Q: What does DFT (PBEsol) give for La2Ni2In (space group P4/mbm)?
A: The volume per atom is 21.5 Å^3/atom.

Q: What does AM05 give for SnC9Si2 (space group P-4m2) (+1.2% [110] uniaxial strain)?
A: The electronic density of states near the Fermi level (within about 0.4 eV) is 0.059 states/eV per atom.

Task: estimate the DFT (r2SCAN) result for HfTi4C5 (space group R-3m) (+3% strain along the [11-20] axis, no transverse cell relaxation).
Answer: computed band gap 0.00 eV

Q: What does DFT (PBEsol) give for Tl2SnCl6 (space group Fm-3m) (under biaxial strain of -0.75% in the (001) plane)?
A: The volume per atom is 26.5 Å^3/atom.
As measured, unstrained Tl2SnCl6 (Fm-3m) has a volume of 27.53 Å³/atom (diffraction).

Q: What does hybrid DFT (HSE06) give for alpha′-Ga2S3 (space group Cc) (under biaxial strain of +2.4% in the (001) plane)?
A: The computed minimum vertical band gap is 2.950 eV, the hole effective mass (harmonic mean over directions) is 1.000 m₀, the energy difference ΔE with respect to the unstrained lattice is 2.898 meV/atom and the average in-plane normal stress (+ tensile, − compressive) is 1.002 GPa.
Experimentally, unstrained Ga2S3 (Cc) has a band gap of 2.8 eV.

Task: estimate the DFT (r2SCAN) result for TaMoNiAl9 (space group R3).
Answer: length of lattice vector a 4.873 angstrom, c-axis lattice parameter 26.28 angstrom, theoretical density 5.332 g/cc, average nearest-neighbor distance 2.670 angstrom, d_min(Ta–first shell) 2.726 angstrom and longest Ta–X distance (X = first-shell neighbor) 2.815 angstrom

Q: What does SevenNet-l3i5 (machine-learned potential) give for Sc2AlCo3 (space group R-3m)?
A: The isotropic shear modulus μ (Hill approximation) is 36.84 GPa, the modulus of elasticity (Hill average) is 100.8 GPa, the elastic modulus C11 is 198.3 GPa, the elastic modulus C12 is 102.3 GPa, the elastic modulus C13 is 93.15 GPa and the elastic modulus C33 is 175.1 GPa.

Q: What does optB88-vdW give for Hf5Zn2Al (space group I4/mmm) (in the Ti5Zn2Al lattice)?
A: The electronic density of states near the Fermi level (within about 0.2 eV) is 0.701 states/eV per atom.

Task: estimate the DFT (r2SCAN) result for IrCuO4 (space group I41md).
Answer: elastic modulus C33 354.9 GPa, elastic modulus C44 39.31 GPa, Hill-averaged Poisson ratio 0.368, longitudinal wave velocity of the polycrystalline aggregate 5.873 km s⁻¹, polycrystalline transverse sound velocity 2.687 km s⁻¹ and Debye temperature (elastic) 416.6 K

Q: What does PBEsol+SOC give for Mn2AlB2 MAB phase (under biaxial strain of +2.4% in the (100) plane)?
A: The net magnetization is 0.19 μ_B/atom.

Task: estimate the r2SCAN+D3(BJ) result for C4H9NO4S (space group Pc).
Answer: volume per atom 9.3 Å^3/atom
Experimentally, C4H9NO4S (Pc) has a volume of 9.66 Å³/atom (133 K, diffraction).

Task: estimate the DFT (PBEsol) result for B2 MnNi (space group Pm-3m).
Answer: net magnetization 0.00 μ_B/atom

Q: What does DFT (PBEsol) give for Li2CsAsI6 (space group R-3) (remark: doubtful)?
A: The average electron effective mass is 1.18 m₀.

Q: What does hybrid DFT (HSE06) give for Sc3Al2Ga2N7 (space group R3m)?
A: The theoretical density is 5.111 g/cc, the average nearest-neighbor distance is 2.125 angstrom, the length of lattice vector a is 3.050 angstrom, the c-axis lattice parameter is 51.58 angstrom and the mean distance d_avg of the 6 nearest atoms from the Al site is 2.092 angstrom.

Task: estimate the TASK result for B6P2AsSb3 (space group P3m1) (remark: doubtful: the gap is so narrow that the bands may be inverted).
Answer: average electron effective mass 0.37 m₀

Q: What does DFT (r2SCAN) give for Sc4CSeS2 (space group Cccm)?
A: The volume per atom is 17.3 Å^3/atom.

Q: What does PET-OMat-S (machine-learned potential) give for SbS (space group P6_3/mmc)?
A: The isotropic shear modulus μ (Hill approximation) is 21.63 GPa, the modulus of elasticity (Hill average) is 58.50 GPa, the elastic modulus C11 is 79.75 GPa, the elastic modulus C12 is 54.39 GPa, the elastic modulus C13 is 41.78 GPa and the elastic modulus C33 is 185.6 GPa.

Task: estimate the WC result for Sc5PdSi4 (space group P4/mmm) (remark: doubtful: the cell's symmetry or starting geometry may have kept it from a lower structure).
Answer: electronic density of states near the Fermi level (within about 0.2 eV) 1.007 states/eV per atom

Task: estimate the DFT (r2SCAN) result for ZrPd2NiSi4 (space group Pm).
Answer: d_min(Zr–first shell) 2.662 angstrom and longest Zr–X distance (X = first-shell neighbor) 3.255 angstrom

Q: What does PET-OMat-S (machine-learned potential) give for Zr3Ti3Sn2Ge (space group P-62m)?
A: The elastic modulus C44 is 80.23 GPa, the Hill-averaged Poisson ratio is 0.273, the longitudinal wave velocity of the polycrystalline aggregate is 5.364 km s⁻¹, the polycrystalline transverse sound velocity is 2.998 km s⁻¹ and the Debye temperature (elastic) is 365.1 K.

Task: estimate the DFT (PBEsol) result for 1T-PtSe2 (space group P-3m1) (sheared by +1.12% between the [1-100] and [11-20] axes).
Answer: electronic density of states near the Fermi level (within about 0.2 eV) 0.233 states/eV per atom and average electron speed at the Fermi level 3.712 10⁵ m/s

Q: What does SevenNet-l3i5 (machine-learned potential) give for Hf2InTe4 (space group P2/m) (+3% strain along the [010] axis, no transverse cell relaxation)?
A: The energy difference ΔE with respect to the unstrained lattice is 3.896 meV/atom and the tension-positive uniaxial stress is 1.177 GPa.

Task: estimate the hybrid DFT (HSE06) result for VNb7 (space group P4/mmm).
Answer: ΔE_f 0.04 eV atom⁻¹

Q: What does DFT (r2SCAN) give for Ta7Co (space group Pm-3)?
A: The volume per atom is 17.3 Å^3/atom.

Task: estimate the hybrid DFT (HSE06) result for Tl2MnSiTe4 (space group I-42m).
Answer: computed band gap 1.11 eV

Q: What does vdW-DF-cx give for CoNi2Se4 (space group C2/m) (under biaxial strain of +0.5% in the (010) plane)?
A: The electronic density of states near the Fermi level (within about 0.2 eV) is 0.656 states/eV per atom.

Task: estimate the hybrid DFT (HSE06) result for PdGeF6 (space group R-3m).
Answer: computed minimum vertical band gap 3.269 eV

Q: What does rev-vdW-DF2 give for BaAs2O4 (space group R-3m)?
A: The volume per atom is 17.0 Å^3/atom.

Q: What does DFT (LDA) give for Zr3InN (space group Pm-3m)?
A: The computed band gap is 0.00 eV.

Q: What does sX-LDA give for PbMoF6 (space group P312) (-3% [0001] uniaxial strain)?
A: The net magnetization is 0.25 μ_B/atom.

Task: estimate the MS-PBEl result for VMoPtNi (space group Pmmm).
Answer: electronic density of states near the Fermi level (within about 0.2 eV) 0.874 states/eV per atom and average electron speed at the Fermi level 3.154 10⁵ m/s

Q: What does DFT (r2SCAN) give for Ni2AuSn4 (space group R-3m) (under biaxial strain of +2.4% in the (11-20) plane)?
A: The c-axis lattice parameter is 27.25 angstrom, the theoretical density is 9.243 g/cc, the average nearest-neighbor distance is 2.653 angstrom, the d_min(Au–first shell) is 2.710 angstrom, the longest Au–X distance (X = first-shell neighbor) is 2.903 angstrom and the out-of-plane strain normal to (11-20) is -2.135 %.